Task: estimate the r2SCAN+D3, Reuss's bound, as under hydrostatic pressure result for 2H-S₂Sn (No. 164).
Answer: bulk modulus 25 GPa
Experiment gives S2Sn (P-3m1) a bulk modulus of 29 GPa (berndtite, single crystal, linear P-V fit to 5 GPa, static compression).

Q: What does r2SCAN0 give for cubic KNbO₃?
A: The bulk modulus is 215 GPa.
In the lab, KNbO3 (Amm2) shows a bulk modulus of 142 GPa (high-pressure X-ray diffraction).

Task: estimate the PBE0 result for monoclinic CsInTe₂ (No. 15) (r2SCAN+rVV10 optimized structure).
Answer: calculated least direct gap 2.98 eV

Q: What does HSEsol give for geikielite (MgTiO3) (R-3)?
A: The electronic permittivity is 4.13.

Task: estimate the r²SCAN result for rhombohedral I₃Sb.
Answer: calculated band gap 2.34 eV
When it is measured, the band gap is 2.3 eV.

Q: What does optB88-vdW, Reuss's bound, as under hydrostatic pressure give for α-As₂Te₃?
A: The bulk modulus is 23 GPa.
As measured, it has a bulk modulus of 24 GPa (powder, high-pressure X-ray diffraction).

Task: estimate the HSEsol result for Ba3Gd2P4S16 (Pbcn) (remark: in its own antiferromagnetic order).
Answer: magnetic moment 0.00 μB per atom

Q: What does AM05 give for orthorhombic GaLaO₃?
A: The volume is 11.8 Å³ per atom.
When GaLaO3 (Pnma) is measured, the volume is 11.78 Å³/atom (diffraction).

Q: What does HSEsol give for orthorhombic N₆Sr (No. 70)?
A: The calculated band gap is 4.94 eV.

Task: estimate the vdW-DF-cx result for monoclinic TeTl₂ (No. 15).
Answer: volume 32.3 Å³ per atom
Measurements on it find a volume of 32.68 Å³/atom (293 K, diffraction).

Q: What does rev-vdW-DF2 give for tetragonal GaTe₂Tl (No. 140)?
A: The formation energy is -0.35 eV per atom.

Task: estimate the PBE result for TaV₂ Laves phase (No. 227).
Answer: lattice constant a 7.132 Å
When TaV2 (Fd-3m) is measured, a = 7.16 Å (diffraction).

Q: What does PBE0 give for Sm-211 (BaCuO₅Sm₂) (remark: in its own antiferromagnetic order; 4f moments left out)?
A: The magnetic moment is 0.00 μB per atom.

Task: estimate the LDA result for tetragonal FHg (No. 139).
Answer: lattice constant a 3.536 Å and lattice constant c 10.886 Å
As measured, FHg (I4/mmm) has a = 3.66, c = 10.9 Å (calomel type (D3_1)).

Task: estimate the PBE+U result for hcp CrH.
Answer: elastic constant C33 132 GPa, elastic constant C44 40.2 GPa and elastic constant C66 51.5 GPa

Q: What does r2SCANh give for rocksalt BrNa (remark: of the electrons alone, at long wavelengths)?
A: The refractive index is 1.64 and the birefringence is 0.000.
In experiments on BrNa (Fm-3m), the refractive index is 1.6412 (B1, at 589 nm).